Calculated properties

crystal  space group  system  method  remark  result  expt.
Cu2ZnSiO4  P-3m1  -  DFT (PBE)  -  density 5.302 g cm⁻³; ⟨d_NN⟩ 1.874 Å; cell length a 2.953 Å; cell parameter along the c axis 11.80 Å; average of the 6 shortest interatomic distances from the Si site 1.923 Å  -
GdGaO3  R-3c  -  hybrid DFT (HSE06)  -  maximum local spin moment 6.852 μ_B  -
MnIrGa2  P4/mmm  +1% uniaxial strain along [100]  DFT (PBEsol)  -  net spin moment 0.58 μB per atom  -
RbWO3  Pm-3m  -  PET-OMat-S (machine-learned potential)  -  atomic volume 13.4 Å³/atom  -
A15 V3Ga  Pm-3n  -  SevenNet-0 (machine-learned potential)  -  energy relative to the P63/mmc phase -93.66 meV/atom  -
BaSrW2O6  Fm-3m  -  PET-OMat-S (machine-learned potential)  -  atomic volume 14.2 Å³/atom  -
TiReS2Se2  -  two-dimensional crystal  DFT (PBE)  -  average DOS within approximately ±0.2 eV of the Fermi level 0.315 states/eV per atom  -
Pb2FeTaO6  Fm-3m  ferromagnetically ordered  DFT (r2SCAN)  -  net spin moment 0.50 μB per atom  -
Mn5MoO8  C2  -  PBE+U  -  atomic volume 12.6 Å³/atom  -
IrIn  Pm-3m  biaxially strained by +3% in the (001) plane  DFT (PBE)  without LO-TO splitting  highest-frequency Γ mode without LO–TO splitting 148 cm⁻¹  -
Ga2AlN3  Immm  [001] axis strained uniaxially by -1%  DFT (r2SCAN)  -  average electron effective mass 0.30 m₀  -
β-LiGaO2  -  -  DFT (PBEsol)  -  atomic volume 10.8 Å³/atom  volume = 10.75 Å³/atom (diffraction)
TaVSe5  Pm  using the TaNbSe5 cell parameters  DFT (PBE)  -  net spin moment 0.27 μB per atom  -
MoCrSi2  P21  -0.8% biaxial strain in the (100) plane  DFT (r2SCAN)  -  average DOS within approximately ±0.2 eV of the Fermi level 0.803 states/eV per atom; strain-induced change in total energy 2.381 meV/atom; half-trace of the in-plane stress tensor (compression negative) -3.699 GPa  -
Zn3In2S6  P3m1  [1-100] axis strained uniaxially by +0.75%  r2SCAN+D3(BJ)  -  strain-induced change in total energy 0.293 meV/atom; uniaxial stress (tension positive) 0.627 GPa  -
In3GaAl4O12  R3  at a pressure of 5 GPa  DFT (PBE)  -  direction-averaged hole mass m_h (harmonic mean) 2.475 m₀  -